Computed values

## ordered Sn0.125Ge0.125Si0.75 in #111, +2.25% [110] uniaxial strain
PW91 results
average volume per atom: 22.8 Å3/atom

## Mn2OS in P-6m2, at 10 GPa
DFT-PBE results
density of states within about 0.2 eV of the Fermi energy: 0.618 states/eV per atom
avg. Fermi velocity vF: 2.707 10⁵ m/s
spin polarisation in the vicinity of the Fermi level: -58.24 %
largest on-site spin moment: 2.185 μB

## α-tin monoselenide
rVV10 results
a: 11.92 Å
lattice parameter b: 4.258 Å
c-axis length: 4.547 Å
calculated density: 5.689 g cm⁻³
average nearest-neighbour interatomic distance: 2.813 Å
smallest first-neighbour distance of tin: 2.813 Å
measured: a = 11.502, b = 4.153, c = 4.443 Å (alpha-SnSe, GeS type, orthorhombic Pnma, Pnma setting, powder x-ray diffraction, on the paper's own axes), density = 6.18 g/cm³ (orthorhombic)

## InTe in I4/mcm, +3% biaxial strain in the (001) plane
DFT (LDA) results
remark: without LO-TO splitting
ω_max(Γ): 189 1/cm

## ordered In0.5Ga0.5Sb in #156
DFT (LDA) results
B0: 50 GPa

## MgZn2O3 in #44, 15 GPa
DFT-r2SCAN results
remark: doubtful
hole effective mass mh* harmonically averaged over directions: 0.828 m_e

## NaCdVF6 in #163
PBE+U results
calculated E_CBM − E_VBM over the mesh k-points only (may exceed the true Eg, taken as 0 if below 0.1 eV): 2.63 eV

## Ga4AlAs4Sb in #44, -1.2% [001] uniaxial strain
GFN1-xTB (tight binding) results
average volume per atom: 24.4 Å3/atom

## R8 Si in R-3
vdW-DF-C09 results
average volume per atom: 18.3 Å3/atom
measured: Si (Fd-3m): volume = 20.02 Å³/atom (298 K, diffraction)

## Ti3MoN2 in #44, (100)-plane biaxial strain: -1%
DFT-PBEsol results
E_strain: 2.304 meV atom⁻¹
half-trace of the in-plane stress tensor (compression negative): -2.997 GPa

## β-lead dioxide
PW91 results
lowest zone-centre optic mode frequency (negative when imaginary): -93.60 1/cm

## Li2GaScO4 in #12
DFT-PBEsol results
average distance from the Sc site to its 6 nearest neighbors: 2.091 Å

## Cs2MnS2 in Ibam, +1% uniaxial strain along [001]
PET-OMat-S+D3(BJ) (machine-learned potential) results
average volume per atom: 32.5 Å3/atom
measured: unstrained Cs2MnS2 (Ibam): volume = 33.54 Å³/atom (diffraction)

## Li3NbS4 in #215, keeping the Li3CrS4 lattice
BLYP results
calculated smallest valence-to-conduction band gap at the same k-point: 2.882 eV

## B2NP in #25
DFT (LDA) results
electron effective mass: 0.58 m_e

## ordered Sc0.25Al0.75N in #221, 4 GPa
WC results
calculated smallest valence-to-conduction band gap at the same k-point: 1.985 eV

## Ga4PbSi in #160, +2% [0001] uniaxial strain
DFT-PBEsol results
a: 3.868 Å
c-axis length: 29.02 Å
calculated density: 6.811 g cm⁻³
average nearest-neighbour interatomic distance: 2.682 Å
smallest first-neighbour distance of silicon: 2.560 Å
maximum distance from Si to its first-shell neighbors: 2.697 Å

## CoNiCu in #156
DFT (LDA) results
density of states within about 0.2 eV of the Fermi energy: 1.042 states/eV per atom
avg. Fermi velocity vF: 2.986 10⁵ m/s
spin polarisation in the vicinity of the Fermi level: -63.08 %
largest on-site spin moment: 1.432 μB

## Al6PAs3Sb2 in #156, (10-10)-plane biaxial strain: +1.6%
HSE06@PBE results
calculated smallest valence-to-conduction band gap at the same k-point: 0.811 eV

## W4Se7Te in Pm, +1.6% biaxial strain in the (001) plane
HSE06@PBE results
calculated smallest valence-to-conduction band gap at the same k-point: 1.470 eV

## BaGaBO3H2 in #176
DFT-PBEsol results
average volume per atom: 11.9 Å3/atom

## Ba3Fe2Si4O14 in C2
PBE+U results
largest on-site spin moment: 4.280 μB

## HfNb5CN5 in #156, 4 GPa
DFT-r2SCAN results
density of states within about 0.4 eV of the Fermi energy: 0.388 states/eV per atom

## 1T-hafnium disulfide
DFT (LDA) results
calculated band-gap energy: 0.71 eV
measured: band gap = 1.99 eV (1T, CdI2-type, 300 K, optical absorption)